Formula & Symmetry & Case & Method & Remark & Result & experimental value \\
\hline
MgSiO3 & C2/m & - & RPBE & doubtful: it includes the strain energy of another functional's geometry & ΔHf -2.4 eV/atom & MgSiO3 (enstatite, Pbca): formation enthalpy -1548.9 kJ/mol, or -3.2107 eV/atom (298 K) \\
AuBe(001) & P2_13 & 4.7 Å thick & GGA-PBEsol & - & average nearest-neighbor distance ⟨dNN⟩ 2.324 Å; film thickness measured between the outermost atomic centers 2.728 Å; shortest nearest-neighbor distance 2.324 Å & - \\
SrCaCd4Sb4(010) & C2/m & 7.0 Å thick & GGA-PBEsol & - & electron affinity (EA) 3.7 eV & - \\
PdAu & R-3m & neutral vacant Au site (VAu), 32-atom host supercell, Au-rich regime & GGA-PBE & doubtful: it includes the strain energy of another functional's geometry & formation energy 0.8 eV & - \\
In5PAs4 & Cm & neutral vacant In site (VIn) (site 2 of 5), 30-atom supercell & LDA & - & total spin magnetic moment of the cell 1.004 Bohr magnetons; largest single-site spin moment (m_max) 0.227 Bohr magnetons & - \\
Li3Cd3Ag6Sn4 & Cm & - & GGA-PBE & - & ΔHf -0.1 eV/atom & - \\
rock-salt VC & Fm-3m & S substituting for C, 1 in 16 & r2SCAN+rVV10 & doubtful: it includes the strain energy of another functional's geometry & substitution energy E_sub 0.3 eV & - \\
PdSe2 & Pa-3 & (010) surface, 6.3 Å film & GGA-PBEsol & - & WF 5.0 eV & PdSe2 (puckered pentagonal layered, Pbca): work function 4.88 eV (film, 20 layers, Kelvin probe force microscopy) \\
PdNiGe & P4/nmm & (100) surface, 7.2 Å film & GGA-PBEsol & - & DOS within ~0.2 eV of EF 0.444 states/eV per atom & - \\
CdHgSTe & R3m & - & PET-OMat-S+D3(BJ) (machine-learned potential) & - & atomic volume 30 Å³ per atom & - \\
SnSSe & P-3m1 & atomically thin sheet, number of layers: 2 & PBE+D3(BJ) & - & cleaving energy 0.4 J/m2 & - \\
CoZnOS(11-20) & P3m1 & 5.2 Å thick & GGA-PBEsol & - & magnetic moment per atom 0.8 μB per atom & - \\
SnSi4C5 & R3m & neutral vacant C site (VC) (site 4 of 5), 40-atom supercell & GGA-PBE & - & average outward movement of the atoms coordinating the defect site 0.119 Å; largest displacement magnitude among host-lattice atoms 0.217 Å & - \\
Li2ZrN2(10-11) & P-3m1 & 10.0 Å thick & GGA-PBE & - & E_vac − E_VBM 3.6 eV & - \\
Ga2AsCl & Pmn2_1 & - & PBE+D4 & doubtful: the cell's symmetry or starting geometry may have kept it from a lower structure & DOS within ~0.2 eV of EF 0.044 states/eV per atom & - \\
marcasite FeTe2 & Pnnm & (001) surface, 11.5 Å film & GGA-PBEsol & doubtful & WF 4.8 eV & - \\
TiNbCo4 & F-43m & neutral Co vacancy, 24-atom cell & GGA-PBEsol & - & average outward movement of the atoms coordinating the defect site -0.054 Å; largest displacement magnitude among host-lattice atoms 0.104 Å & - \\
wurtzite GaN & P6_3mc & neutral Cu in an interstitial position (Cu_{i}), 36-atom host supercell, Ga-rich regime & PET-OMat-S+D3(BJ) (machine-learned potential) & - & formation energy 4.7 eV & - \\
CoPd2Ni3(010) & Amm2 & 7.5 Å thick & WC & - & magnetic moment per atom 0.8 μB per atom & - \\
Sr2HfZrO6 & P4/mbm & - & GGA-PBEsol & - & ΔHf -3.5 eV/atom & - \\
In2Ga2SSe3 & P3m1 & - & r2SCAN+D3(BJ) & doubtful: it includes the strain energy of another functional's geometry & ΔHf -0.7 eV/atom & - \\
TaNbC2(11-20) & P-6m2 & 4.5 Å thick & RPBE & - & DOS within ~0.2 eV of EF 0.594 states/eV per atom & - \\
In3GaSe3S & Cm & atomically thin sheet, number of layers: 2 & PBE+D4 & doubtful & E_vac − E_VBM 5.5 eV & - \\
InGaS2 & R3m & - & PBE+D3(BJ) & - & unit-cell parameter a 3.722 Å; c 23.58 Å & - \\